Simulation summary

* C28H10F8S4 (P21/c): rVV10 (remark: doubtful) hole mass (harmonic mean over directions) 1.690 m_e
* Ir2ZnAl (P42/mmc): LDA calculated band gap 0.00 eV
* Br3Fe (R-3), external pressure of 1 GPa: LDA+U net moment 0.00 μB per atom
* TiSe3 (Cmcm), -2.4% biaxial strain in the (010) plane: GFN1-xTB (tight binding) density of states within about 0.2 eV of the Fermi level 0.227 states/eV per atom, energy relative to the unstrained cell 9.566 meV/atom, mean in-plane stress, positive in tension -4.045 GPa
* PbGe9 (I-4m2): MACE-MPA-0 (machine-learned potential) shear modulus (Hill average) 29.53 GPa, Young's modulus (Hill average) 76.25 GPa, elastic constant C11 110.2 GPa, elastic constant C12 27.73 GPa, elastic constant C13 46.45 GPa, elastic constant C33 86.19 GPa
* Ba2IrO6 (Fm-3m), under biaxial strain of +4.5% in the (110) plane, other dimensions fixed: GGA-PBEsol calculated band gap 0.00 eV
* InSbSe2 (C2/c): SG4 density of states within about 0.2 eV of the Fermi level 0.219 states/eV per atom
* FeRuZn6 (Cmcm), sheared by +0.75% between the [010] and [001] axes: r²SCAN calculated band gap 0.00 eV
* C18H10Se4 (P-1): HSE06+D3(BJ) energy of formation 0.14 eV per atom
* CrNb5 (Cmmm), biaxial ε_∥ = +2%, (001) plane: GGA-PBEsol density of states within about 0.2 eV of the Fermi level 1.286 states/eV per atom, energy relative to the unstrained cell 9.847 meV/atom, mean in-plane stress, positive in tension 5.057 GPa
* NbPd (P4/nmm): HISS lowest optical phonon at the zone centre (negative if imaginary) 148.1 cm⁻¹
* Ag2HfO6Te (Fm-3m): r²SCAN volume 12.4 Å³ per atom
* HgMgZr (P4/nmm): BEEF-vdW energy of formation -0.05 eV per atom
* MgPb3S3Se (R3m), under biaxial strain of +4.5% in the (0001) plane, other dimensions fixed: revPBE0 calculated smallest direct gap 1.887 eV, median energy of the optical transitions 4.401 eV
* ZnInGeAs3 (Cm), +3% biaxial strain in the (001) plane: GGA-PBEsol density of states within about 0.2 eV of the Fermi level 0.063 states/eV per atom, energy relative to the unstrained cell 13.62 meV/atom, mean in-plane stress, positive in tension 2.901 GPa
* ordered Co2Sn0.5Ge0.5 (Pmc21): r²SCAN (remark: doubtful: it includes the strain energy of another functional's geometry) energy of formation 0.12 eV per atom
* Ta8Ni (I4/mmm): MACE-MPA-0 (machine-learned potential) shear modulus (Hill average) 55.53 GPa, Young's modulus (Hill average) 152.8 GPa, elastic constant C11 265.4 GPa, elastic constant C12 174.2 GPa, elastic constant C13 175.5 GPa, elastic constant C33 257.3 GPa
* Y3Au2Ag3 (P-62m), +3% uniaxial strain along [11-20]: GGA-PBEsol density of states within about 0.2 eV of the Fermi level 0.589 states/eV per atom, energy relative to the unstrained cell 5.034 meV/atom, uniaxial stress, positive in tension 2.489 GPa
* Zr2Nb2CN3 (Imm2): PBEsol+DMFT largest lasting moment of a d shell in the paramagnet 0.160 μB, largest instantaneous moment of a d shell 1.617 μB, mass enhancement of the quasiparticles 1.120
* SrCaTi4O10 (P1): GGA-PBEsol (remark: doubtful) mean electron mass 1.26 electron masses
* Ca2CoO3 (Immm), same cell size and shape as Ca2MnO3: HSE largest spin moment on one atom 2.702 μB
* Cr3N4V4W (Amm2), same cell size and shape as Nb4WCr3N4: GGA-PBEsol calculated band gap 0.00 eV
* Au5Cu4Pd (Cmmm): WC calculated band gap 0.00 eV
* AuIn2 (Fm-3m), -0.75% uniaxial strain along [111]: r²SCAN volume 23.7 Å³ per atom [measured: unstrained AuIn2 (Fm-3m): volume 22.91 Å³/atom (diffraction)]